DFT results

With rSCAN, we obtain for a 2D sheet of monoclinic VTeI (P2_1/m) (2-layer-thick film) a net magnetic moment μ of 0.67 μB/atom.
With DFT (PBEsol), we obtain for Nb2O5 (C2/m) (remark: doubtful: a label or description may not fit the structure that was computed) a reciprocal of the direction-averaged inverse hole effective mass of 1.169 mₑ, a VRH shear modulus G of 23.19 GPa and a VRH Young's modulus of 61.85 GPa. In the lab, Nb2O5 (P2/m) shows a shear modulus of 58.5 GPa (polycrystal, 295 K, sonic resonance). In the lab, Nb2O5 (phase not stated) shows a Young's modulus of 180 GPa (298 K).
Calculations on a (110) slab of cubic RuCoGaGe (F-43m) (d_slab = 10.4 Å) with HSE06 hybrid DFT yield a workfunction of 4.88 eV.
Calculations on a (001) slab of tetragonal Y5Bi4S (I4/m) (d_slab = 6.1 Å) with DFT (PBEsol) (remark: doubtful) yield a DOS near EF (about ±0.2 eV) of 0.333 states/eV per atom.
With EAM (force field), we obtain for tetragonal MgPt5Pd2 (I4/mmm) a volume per atom of 15.2 Å3/atom.
With HSE06 hybrid DFT, we obtain for a neutral native Br interstitial in tetragonal LiBrF4 (I-4) (48 atoms per supercell) (remark: doubtful) a calculated widest band gap in the vicinity of the Fermi level of 1.899 eV, a total spin magnetic moment of the cell of 0.000 μ_B and a largest atomic spin magnetic moment of 0.000 μ_B.
With HSE06 hybrid DFT, we obtain for Sb at the As position in chalcopyrite MgSiAs2 (1 out of 32) a length of lattice vector a of 5.935 Å, a c-axis lattice parameter of 10.72 Å, a doped-site bond distance d_avg, averaged over the 4 nearest neighbours of 2.648 Å and a change in cell volume per atom of 0.770 %.
With BLYP, we obtain for Ga at the Zn position (site 2 of 4) in triclinic Hg3Zn4Te7 (P1) (1 out of 8) a calculated HOMO-LUMO gap of 0.000 eV.
Calculations on beta-MgAgSb with r2SCAN meta-GGA yield a length of lattice vector a of 4.394 Å, a c-axis lattice parameter of 6.898 Å, a crystal density of 6.333 g/cm³, an average nearest-neighbor distance of 2.892 Å and an average distance between Sb and its 9 nearest neighbours of 3.000 Å.
With DFT (PBEsol), we obtain for rhombohedral K5CuBi2 (R-3m) a compression modulus of 15 GPa.
Calculations on Zn at the Cu position in tetragonal Cu2GaAlTe4 (I-42m) (1 out of 8) with HSE06 hybrid DFT (remark: doubtful: it includes the strain energy of another functional's geometry) yield a substitution energy E_sub of 0.54 eV.
With r2SCAN meta-GGA, we obtain for a neutral vacancy on the Sb sublattice in rhombohedral GaSb (R-3m) (in the gallium-rich limit, using a cell of 28 atoms) an energy of formation of 2.28 eV.
With r2SCAN+D3(BJ)-ATM+SOC, we obtain for ScZnGaAl (Pmmm) a DOS near EF (about ±0.4 eV) of 0.292 states/eV per atom.
Calculations on a (101) slab of tetragonal Ti4NbGa3 (I4/mcm) (d_slab = 6.7 Å) with r2SCAN meta-GGA yield a DOS near EF (about ±0.2 eV) of 0.815 states/eV per atom, a spin polarisation in the vicinity of the Fermi level of 5.39 % and a largest atomic spin magnetic moment of 1.102 μ_B.
With r2SCAN+D3(BJ), we obtain for O at the S position (site 1 of 3) in monoclinic Si2S3Se (Cm) (with 16.7% oxygen) a calculated widest band gap in the vicinity of the Fermi level of 3.111 eV and a calculated HOMO-LUMO gap of 3.111 eV.
With HSE12s, we obtain for a (10-10) slab of hexagonal ZrCoC (P-62m) (d_slab = 20.6 Å) a calculated E_gap of 0.00 eV.
Calculations on Bi at the Se position (next to 2 Ti and 1 Zr) in monoclinic ZrTiSe4 (P2/m) (with 25% bismuth) with r2SCAN+D3(BJ)+SOC yield a DOS near EF (about ±0.4 eV) of 0.515 states/eV per atom.
With MEAM (force field), we obtain for orthorhombic Fe2CoNi5 (Cmmm) a volume per atom of 11.2 Å3/atom.
With DFT (PBEsol), we obtain for a neutral native H interstitial in cubic KBaCoH6 (F-43m) (36 atoms per supercell) (remark: doubtful) a total spin magnetic moment of the cell of 0.100 μ_B and a largest atomic spin magnetic moment of 0.021 μ_B.
Calculations on rhombohedral WSe3O12 (R-3) with EV93 yield a reciprocal of the direction-averaged inverse hole effective mass of 2.391 mₑ.
Calculations on a neutral vacancy on the Mg sublattice in trigonal MgScCu2Ga2 (P-3m1) (36 atoms per supercell) with r2SCAN meta-GGA yield an average nearest-neighbor outward relaxation at the defect site of -0.088 Å and a maximum change in position of a host atom of 0.240 Å.
Calculations on Rb2MgCl2Br2 (I4/mmm) with HSEsol yield a calculated Eg (direct) of 5.517 eV.
Calculations on neutral H at an interstitial site in tetragonal Li2CaHfF8 (I-4) (24 atoms per supercell) with MS1 (remark: doubtful: differences from other cells or methods may come from unequal k-meshes, smearings or other settings) yield a largest atomic spin magnetic moment of 0.387 μ_B.
With HSE06 hybrid DFT, we obtain for P at the B position in beta-WB (with 7.14% phosphorus) a DOS near EF (about ±0.4 eV) of 0.295 states/eV per atom.